Calculated properties

Experiment gives LiI (NaCl structure, Fm-3m) a density of 4.061 g/cm³ (298 K, X-ray density, X-ray diffraction). Experiment gives LiI (P63mc) a = 4.514, c = 7.311 Å (film, X-ray diffraction).
Task: estimate the DFT (PBEsol) result for LiI (P6<sub>3</sub>mc).
Answer: ρ<sub>calc</sub> 3.495 g/cm3, average nearest-neighbour interatomic distance 2.743 Å, a-axis lattice constant 4.495 Å, cell parameter along the c axis 7.268 Å and average nearest-neighbor distance at the 4-coordinate I site 2.744 Å

Q: What does DFT (PBEsol) give for SrCuHfO<sub>4</sub> (I4mm) (at 7.5 GPa)?
A: The a-axis lattice constant is 3.717 Å, the cell parameter along the c axis is 11.76 Å, the ρ<sub>calc</sub> is 8.046 g/cm3, the average nearest-neighbour interatomic distance is 2.025 Å, the min. O–1NN distance is 1.859 Å and the largest O–ligand distance in the first coordination shell is 2.070 Å.

Q: What does revTPSS give for TaHfC (P3m1)?
A: The formation energy from the elements is -0.69 eV/atom.

Task: estimate the DFT (PBEsol) result for WTiS<sub>4</sub> (Imma) (at 10 GPa).
Answer: theoretical VBM–CBM gap 0.00 eV

Q: What does DFT (PBE) give for Ta<sub>3</sub>Ga<sub>2</sub> (P4/mbm)?
A: The theoretical VBM–CBM gap is 0.00 eV.

Task: estimate the DFT (PBEsol) result for GaTaCGe (P3m1) (at 1.5 GPa).
Answer: a-axis lattice constant 3.130 Å, ρ<sub>calc</sub> 8.925 g/cm3 and average nearest-neighbour interatomic distance 2.158 Å

Task: estimate the DFT (PBE) result for RbNiP<sub>3</sub>O<sub>9</sub> (R3) (remark: doubtful).
Answer: CBM effective mass 5.18 m₀

Task: estimate the MACE-MPA-0 (machine-learned potential) result for TaNb<sub>2</sub>W<sub>4</sub>Al (P4/mmm).
Answer: average volume per atom 16.7 Å³ per atom

Q: What does GFN1-xTB (tight binding) give for ordered Ga<sub>1.5</sub>Al<sub>0.5</sub>O<sub>3</sub> (Cm)?
A: The average volume per atom is 11.1 Å³ per atom.

Task: estimate the RPBE result for Rh2AgCu3 (Pm).
Answer: formation energy from the elements 0.10 eV/atom

Q: What does DFT (r2SCAN) give for Cs2SeBr6 (Fm-3m)?
A: The average volume per atom is 35.8 Å³ per atom.

Task: estimate the DFT (LDA) result for FeCo<sub>9</sub> (Amm2) (at 6 GPa).
Answer: net magnetization 1.59 μ_B/atom

Task: estimate the DFT (PBEsol) result for ScBiFe<sub>2</sub>O<sub>6</sub> (R3).
Answer: a-axis lattice constant 5.276 Å, cell parameter along the c axis 13.60 Å, ρ<sub>calc</sub> 7.013 g/cm3 and average nearest-neighbour interatomic distance 1.983 Å

Q: What does DFT (PBE) give for K<sub>5</sub>AuCS (R3m)?
A: The a-axis lattice constant is 5.351 Å, the ρ<sub>calc</sub> is 2.317 g/cm3 and the average nearest-neighbour interatomic distance is 2.781 Å.

Q: What does DFT (LDA) give for ScAlN2 (P4/mmm)?
A: The wavenumber of the lowest-lying optical phonon at the Brillouin zone centre (negative if imaginary) is 196.6 cm^-1.

Task: estimate the PBE+D3(BJ) result for YLuCl6 (C2) (+1% uniaxial strain along [100]).
Answer: largest Cl–ligand distance in the first coordination shell 2.650 Å and ⟨ε<sub>⊥</sub>⟩ -0.315 %

Q: What does SevenNet-l3i5+D3(BJ) (machine-learned potential) give for NaSbSe<sub>2</sub> (R-3m)?
A: The Voigt–Reuss–Hill shear modulus is 20.07 GPa, the E<sub>VRH</sub> is 51.79 GPa, the C11 is 73.99 GPa, the C12 is 28.06 GPa, the C13 is 28.22 GPa and the C33 is 56.28 GPa.

Task: estimate the DFT (PBE) result for IrPtGeSi (Pm) (-3% biaxial strain parallel to (001)).
Answer: theoretical VBM–CBM gap 0.00 eV

Q: What does rev-vdW-DF2 give for ordered W<sub>0.75</sub>Mo<sub>0.25</sub>Se<sub>2</sub> (Pmm2) (under uniaxial strain of -1.6% in the [100] direction)?
A: The average volume per atom is 20.4 Å³ per atom.

Q: What does DFT (PBE) give for NbTi<sub>3</sub>O<sub>8</sub> (C222) (ε<sub>biax</sub> = +1% in the (001) plane, all other strains zero) (remark: doubtful)?
A: The density of states within about 0.4 eV of the Fermi energy is 0.356 states/eV per atom and the spin polarization around the Fermi energy is 26.71 %.

Task: estimate the r2SCAN+D4 result for AuSbPBr (P3m1).
Answer: density of states within about 0.2 eV of the Fermi energy 0.349 states/eV per atom

Task: estimate the DFT (r2SCAN) result for Rh2Sb (Fm-3m).
Answer: theoretical VBM–CBM gap 0.00 eV

Task: estimate the DFT (r2SCAN) result for Pt<sub>2</sub>Ge<sub>3</sub> (P-3m1) (in the Ni<sub>2</sub>Ge<sub>3</sub> lattice).
Answer: density of states within about 0.2 eV of the Fermi energy 0.410 states/eV per atom

Q: What does PBE+D3(BJ) give for Sn3SiSe8 (P-3m1) (-2.25% biaxial strain in the (0001) plane)?
A: The a-axis lattice constant is 3.658 Å, the cell parameter along the c axis is 24.52 Å, the ρ<sub>calc</sub> is 5.936 g/cm3, the average nearest-neighbour interatomic distance is 2.642 Å, the min. Se–1NN distance is 2.531 Å and the largest Se–ligand distance in the first coordination shell is 2.680 Å.

Measurements on unstrained AlP (zincblende, F-43m) find a zone-centre TO phonon of 54.5 meV, or 440 cm⁻¹.
Task: estimate the DFT (r2SCAN) result for zinc-blende AlP (F-43m) ([110]–[001] shear strain: +2.25%) (remark: without LO-TO splitting).
Answer: highest Γ-point phonon frequency 443 cm^-1

Task: estimate the DFT (LDA) result for ScZn<sub>4</sub> (I4/mmm) (remark: without LO-TO splitting).
Answer: highest Γ-point phonon frequency 323 cm^-1

Q: What does PW91 give for ordered Hg<sub>0.25</sub>Zn<sub>0.75</sub>S (P3m1) (ε<sub>biax</sub> = +1.5% in the (0001) plane, all other strains zero)?
A: The theoretical VBM–CBM gap is 0.74 eV.

Q: What does DFT (PBEsol) give for ordered Cd<sub>0.25</sub>Mg<sub>0.75</sub>Te (Cm)?
A: The CBM effective mass is 0.15 m₀.

Task: estimate the HSE06@PBE result for a sheet of Hf3S5Te (+6% biaxial strain in its plane).
Answer: theoretical VBM–CBM gap 2.44 eV

Q: What does PBE+D3(BJ) give for SnPtS<sub>4</sub> (C2/m) (under uniaxial strain of +1.5% in the [001] direction)?
A: The directional harmonic mean hole mass ⟨1/m<sub>h</sub>*⟩⁻¹ is 0.773 m₀, the elastic strain energy is 1.902 meV per atom and the uniaxial tensile stress (negative in compression) is 1.981 GPa.

In experiments on TiO2 (P42/mnm), the highest zone-centre phonon is 828 cm⁻¹ (300 K, polarised Raman).
Task: estimate the DFT (PBEsol) result for cubic TiO<sub>2</sub> (Fm-3m) (remark: without LO-TO splitting).
Answer: highest Γ-point phonon frequency 578 cm^-1

Q: What does DFT (PBEsol) give for CoPt<sub>2</sub>Si<sub>6</sub> (I4/mmm)?
A: The average volume per atom is 14.8 Å³ per atom.